Simulation summary

Compound, Space group, System, Method, Remark, Result, experiment
Fe4Ge, I4/m, "(110) surface plane, 8.7 Å thick film", HSE12s, -, "near-Fermi-level density of states (DOS, window half-width ≈ 0.2 eV) 0.203 states/eV per atom; spin polarization P close to the Fermi level -8.95 %; highest spin magnetic moment among all atomic sites 3.326 Bohr magnetons", -
titanium monosulfide, P-6m2, "Sn_Ti defect, 1 out of 18", GFN1-xTB (tight binding), doubtful: this method may have relaxed the cell to another structure than the given one, "near-Fermi-level density of states (DOS, window half-width ≈ 0.4 eV) 2.712 states/eV per atom", -
ordered CdS0.4Se0.6, I-4m2, -, HSEsol, -, calculated electronic band gap 1.52 eV, -
α-uranium trioxide, P-3m1, -, HSE06 hybrid DFT, -, calculated electronic band gap 3.09 eV, "UO3 (P-3m1): band gap = 2.26 eV (film, UV-vis spectroscopy)"